First-principles data

| Crystal | Symmetry | Case | measured | Method | Remark | Result |
|---|---|---|---|---|---|---|
| AgAlSe2 | Amm2 | - | - | HSE06 hybrid DFT | - | density of states within about 0.4 eV of the Fermi level 0.077 states/eV per atom |
| Rb2CuAuI6 | I4/mmm | - | - | TASK | - | hole mass (harmonic mean over directions) 0.385 m_e |
| C16H8Se3 | P2_12_12_1, orthorhombic | - | - | PBE0-1/3 | - | calculated band gap 4.55 eV |
| CdPbSe2 | I-42d, tetragonal | - | - | HSE06 hybrid DFT | - | calculated smallest direct gap 2.200 eV |
| Zn5Pd4Rh | P4/mmm, tetragonal | - | - | r2SCAN meta-GGA | - | lattice constant a 3.053 Å; lattice constant c 14.84 Å; density 10.27 g/cm³; mean distance to the nearest neighbour 2.606 Å; shortest distance from Rh to its first shell of neighbours 2.584 Å; longest distance from Rh to its first shell of neighbours 2.584 Å |
| V3CaO8 | P2_1/m, monoclinic | - | - | SevenNet-0 (machine-learned potential) | - | lowest optical phonon at the zone centre (negative if imaginary) -66.49 cm⁻¹ |
| Ba2MnNiAs2N | P1 | spins 120° spiral | - | GGA-PBEsol | - | magnetic moment 0.00 μB/atom |
| TiMoTe4 | P2/m, monoclinic | - | - | HSE06 hybrid DFT | - | calculated band gap 0.00 eV |
| Rh4Ir | I4/m, tetragonal | - | - | r2SCAN meta-GGA | - | density of states within about 0.2 eV of the Fermi level 1.205 states/eV per atom; shear modulus (Hill average) 178.1 GPa; Young's modulus (Hill average) 446.4 GPa; elastic constant C11 510.4 GPa; elastic constant C12 185.1 GPa; elastic constant C13 210.4 GPa |
| NbCo2NiSi5 | P3m1 | +1.5% uniaxial strain along [1-100], other dimensions held | - | GGA-PBEsol | - | density of states within about 0.2 eV of the Fermi level 0.239 states/eV per atom; energy relative to the unstrained cell 2.575 meV/atom; uniaxial stress, positive in tension 4.326 GPa |
| AgNb2 | I4/mmm, tetragonal | - | - | r2SCAN meta-GGA | - | formation energy 0.13 eV/atom |
| Cu2Ni5Ti | I4/mmm, tetragonal | +1.6% biaxial strain in the (001) plane, other dimensions held | - | GAM | - | energy relative to the unstrained cell 4.718 meV/atom; mean in-plane stress, positive in tension 4.444 GPa |
| PtO2F | C2221 | - | - | r2SCAN meta-GGA | - | density of states within about 0.2 eV of the Fermi level 0.723 states/eV per atom |
| Sn4GeSi7 | P3m1, trigonal | - | - | HSE06 hybrid DFT | doubtful: so small a gap may close between the k-points | calculated band gap 0.02 eV |
| In3PdIrTi3 | P-6, hexagonal | - | - | SevenNet-l3i5 (machine-learned potential) | - | bulk modulus 95 GPa |
| SnLiNO | Pmmn, orthorhombic | - | - | r2SCAN meta-GGA | doubtful | hole mass (harmonic mean over directions) 0.864 m_e |
| RuCrTe | Cmcm, orthorhombic | at 4 GPa | - | rVV10 | - | volume 19.2 Å³/atom |
| ordered Sn0.5Ge1.5C | P3m1, trigonal | - | - | PET-OMat-S (machine-learned potential) | - | elastic constant C44 52.51 GPa; Poisson's ratio (Hill average) 0.250; Vickers hardness (empirical estimate) 7.948 GPa; longitudinal speed of sound in a polycrystal 5.244 km/s; transverse speed of sound in a polycrystal 3.027 km/s; elastic Debye temperature 386.3 K |
| rhombohedral WS2 | - | +0.5% uniaxial strain along [1-100] | - | SevenNet-l3i5+D3(BJ) (machine-learned potential) | - | energy relative to the unstrained cell 0.220 meV/atom; uniaxial stress, positive in tension 0.814 GPa |
| ULi3O4 | P2/c, monoclinic | - | - | mBEEF | doubtful: it includes the strain energy of another functional's geometry | energy relative to the I4/mmm order 55.97 meV/atom |
| SnSe2 | P-3m1 | on the lattice of SnS2 | - | r2SCAN+D3(BJ) | - | lowest optical phonon at the zone centre (negative if imaginary) 138.2 cm⁻¹ |
| Bi2CoBa | Cmcm, orthorhombic | spins alternating (001) planes | - | r2SCAN meta-GGA | - | magnetic moment 0.00 μB/atom |
| InNbTiC | P-3m1, trigonal | - | - | MACE-MPA-0 (machine-learned potential) | - | volume 15.8 Å³/atom |
| LuNaTe2 | P6_3/mmc, hexagonal | - | - | GGA-PBEsol | - | volume 30.2 Å³/atom |
| C5H6N2O5 | P-1 | at 6 GPa | C5H6N2O5 (P-1) at ambient pressure: volume = 9.51 Å³/atom (298 K, diffraction) | HSE06+D3 | - | volume 7.3 Å³/atom |
| InGe | F-43m, cubic | - | - | r2SCAN meta-GGA | without LO-TO splitting | highest zone-center phonon 169 cm-1 |
| ordered ScSb0.5As0.5 | R-3m, rhombohedral | - | - | OFR2 | - | density of states within about 0.2 eV of the Fermi level 0.166 states/eV per atom; mean Fermi velocity 6.529 10⁵ m/s |
| Sn3HfS6Te2 | P3m1, trigonal | - | - | DFT-LDA | - | density of states within about 0.4 eV of the Fermi level 0.218 states/eV per atom |
| NbMn4Mo5 | P4/mmm | - | - | PET-OMat-S (machine-learned potential) | - | elastic constant C44 58.08 GPa; Poisson's ratio (Hill average) 0.349; longitudinal speed of sound in a polycrystal 5.126 km/s; transverse speed of sound in a polycrystal 2.470 km/s; elastic Debye temperature 341.4 K |
| TiHfMg2N4 | P-1, triclinic | P-1 order | - | PET-OMAD-S (machine-learned potential) | - | bulk modulus 196 GPa |
| TlAuCdS2 | P2/c | - | - | HLE17 | - | hole mass (harmonic mean over directions) 1.014 m_e |
| Ni4Cu3 | I4/mmm | -1.5% biaxial strain in the (001) plane | - | GGA-PBEsol | - | volume 10.6 Å³/atom |